First-principles data

- CoNiGeSi (Pmn21), (010) surface, 5.3 Å film: PBE work function 4.7 eV
- Se₃Zr, point defect P_Se (4-fold site) in a sheet, 1 of 24 replaced: r²SCAN+rVV10 work function 5.6 eV
- TiMoSi2 (P-6m2), (010) surface, 5.8 Å film: LDA work function 4.0 eV
- SrRuO3 (Pnma), (001) surface, 8.3 Å film: PBEsol work function 4.5 eV; vs experimental value: SrRuO3 (perovskite, Pnma): work function = 5.2 eV
- Mg3Au (P63/mmc), (0001) surface, 4.3 Å film: LDA+SOC work function 3.1 eV
- Ta2W2Mo (Fmm2), (010) surface, 4.6 Å film: PBEsol work function 4.7 eV
- Ni2GeSi (P21), (100) surface, 9.1 Å film: r2SCAN work function 4.7 eV
- MoGeSi (Cmmm), (100) surface, 4.6 Å film: optB88-vdW work function 4.4 eV
- PtTe2 (P-3m1), (11-20) surface, 4.1 Å film: PBE work function 4.3 eV; vs experimental value: PtTe2 (1T, P-3m1): work function = 4.65 eV (single crystal, (001) face, ultraviolet photoelectron spectroscopy)
- SiSn₃ (I4̄2d, tetragonal), (110) slab, 11.2-Å-thick slab: LDA work function 4.6 eV
- S₂V (P3̄m1, trigonal), ultrathin sheet, thickness 1 layer: PBE+D3(BJ) work function 5.4 eV
- AuLuSn (F4̄3m, cubic), (110) slab, 9.3-Å-thick slab: PBEsol work function 4.0 eV